{"compound": "LuPdPb", "space_group": "P-62m", "system": "wavelength: 633, thickness: 10", "method": "DFT-PBE", "minimum plasma energy over polarizations [eV]": 1.99, "reflectance at 633 nm [%]": 57, "−Re(ε)/Im(ε) at a wavelength of 633 nm": 0.07, "CIE 1976 lightness (L*)": 77, "CIELAB red–green component": 4, "yellowness (b*)": 2}
{"compound": "Na4C2N4H2(CN2)", "space_group": "C2", "method": "DFT (r2SCAN)", "net magnetic moment μ [μ_B/atom]": 0.0}
{"compound": "AlCd2AgTe4", "space_group": "I-42m", "method": "r2SCAN+rVV10", "DOS effective mass of electrons m_de [mₑ]": 0.12, "m*_e along the lightest axis [mₑ]": 0.13, "electron effective mass in the heaviest direction [mₑ]": 0.13, "energy separation to the next conduction band at the CBM [eV]": 1.16, "DOS effective mass m_d* for holes [mₑ]": 1.00, "effective hole mass m_h* along the direction of smallest mass [mₑ]": 0.60}
{"compound": "LuMoN3", "space_group": "Pna21", "method": "r2SCAN+rVV10", "remark": "without LO-TO splitting", "highest optical phonon frequency at Γ [cm-1]": 928}
{"compound": "AsSeI", "space_group": "P3m1", "method": "DFT (r2SCAN)", "mean atomic volume [Å^3/atom]": 30, "expt.": "AsSeI (P21/c): volume 30.09 Å³/atom (diffraction)"}
{"compound": "Ba2BiO2(AsO4)", "space_group": "Cmc21", "method": "DFT-PBEsol", "mean atomic volume [Å^3/atom]": 18}
{"compound": "zinc-blende BeSe", "space_group": "F-43m", "method": "a fit to the RPA's screening (on r2SCAN's bands)", "range-separation parameter μ [Å⁻¹]": 1.27}
{"compound": "silver nitrate (AgNO3)", "space_group": "P-42_1m", "method": "r2SCAN+rVV10", "mean atomic volume [Å^3/atom]": 11, "expt.": "AgNO3 (Pbca): volume 12.97 Å³/atom (diffraction)"}